Computed values

NbMoCuAl3 [R3m] / HSE06 / energy of formation -0.35 eV/atom
Rb<sub>2</sub>BaSn<sub>2</sub>Te<sub>4</sub> [C2/m] / LDA (remark: doubtful: it includes the strain energy of another functional's geometry) / energy of formation -0.86 eV/atom
TiTe<sub>4</sub> [P4/mcc] / vdW-DF-cx / energy of formation -0.42 eV/atom
LiMoOsGa [F-43m] / mBEEF / energy of formation -0.29 eV/atom
CSi<sub>13</sub> [R3m] / rVV10 (remark: doubtful: it includes the strain energy of another functional's geometry) / energy of formation 0.14 eV/atom
LiAu<sub>5</sub>Al [P4/mmm] / PBEsol / energy of formation -0.33 eV/atom
TaCuAl [P4/nmm] / PBEsol / energy of formation -0.05 eV/atom
Rb<sub>2</sub>MnI<sub>5</sub>Br [I4mm] / PBEsol / energy of formation -1.07 eV/atom
In<sub>2</sub>Ga<sub>2</sub>N<sub>3</sub>As [Pmm2] / PBEsol / energy of formation -0.08 eV/atom
HfRuNiAl [F-43m] / RPA@PBEsol (remark: doubtful: it includes the strain energy of another functional's geometry) / energy of formation -0.63 eV/atom
InGa<sub>3</sub>O<sub>6</sub> [Cm] / HSE06 / energy of formation -1.86 eV/atom
Sn<sub>3</sub>PbSi [R3m] / PBEsol / energy of formation 0.19 eV/atom
RuNiZnGa [F-43m] / r²SCAN / energy of formation -0.28 eV/atom
Ba<sub>2</sub>Te<sub>3</sub>S [P1] / PBEsol / energy of formation -1.23 eV/atom
Cu<sub>2</sub>Si [P-62m] / r²SCAN+rVV10 / energy of formation 0.02 eV/atom
WSTe [P-6m2] / HSE06+D3(BJ) / energy of formation -0.50 eV/atom
MoNb2TaC4 [Pmmm] / r²SCAN-L / energy of formation -0.48 eV/atom
Sn<sub>7</sub>Si [I-42m] / PBEsol / energy of formation 0.05 eV/atom
Ca<sub>4</sub>Sn<sub>2</sub>SeS<sub>7</sub> [Pm] / LDA / energy of formation -1.54 eV/atom
Cs1 K1 Li1 Te4 V1 [I-4, tetragonal] / SCAN+rVV10 / energy of formation -0.74 eV/atom
Ca<sub>3</sub>SeTe<sub>2</sub> [Immm] / r²SCAN / energy of formation -2.04 eV/atom
CH2N4 [P1] / PET-OMAD-S+D3(BJ) (machine-learned potential) / energy of formation 0.00 eV/atom; vs observed: formation enthalpy 237.1 kJ/mol (quoted from the NIST WebBook)
Al2GaInSb4 [P-4m2] / vdW-DF3-opt2 / energy of formation -0.13 eV/atom
GaScIn<sub>2</sub>N<sub>4</sub> [Cm] / r²SCAN+rVV10 / energy of formation -0.57 eV/atom
InSbO3 [R3m] / MACE-MPA-0 (machine-learned potential) / energy of formation -1.54 eV/atom
TiRu<sub>6</sub>Rh [Fm-3m] / revTPSS / energy of formation -0.08 eV/atom
Ti8Hg [I4/mmm] / BLYP (remark: doubtful: it includes the strain energy of another functional's geometry) / energy of formation -0.03 eV/atom
Ag<sub>4</sub>Si [Cmmm] / r²SCAN / energy of formation 0.16 eV/atom
CuHg<sub>2</sub>ScSe<sub>4</sub> [I-4] / r²SCAN / energy of formation -0.70 eV/atom
NiPt2Pd [P4/mmm] / r²SCAN / energy of formation -0.13 eV/atom
CuIn2Cl4 [C2/m] / rVV10 / energy of formation -0.91 eV/atom
MgHgSn<sub>2</sub>P<sub>4</sub> [I-4] / PBEsol / energy of formation -0.15 eV/atom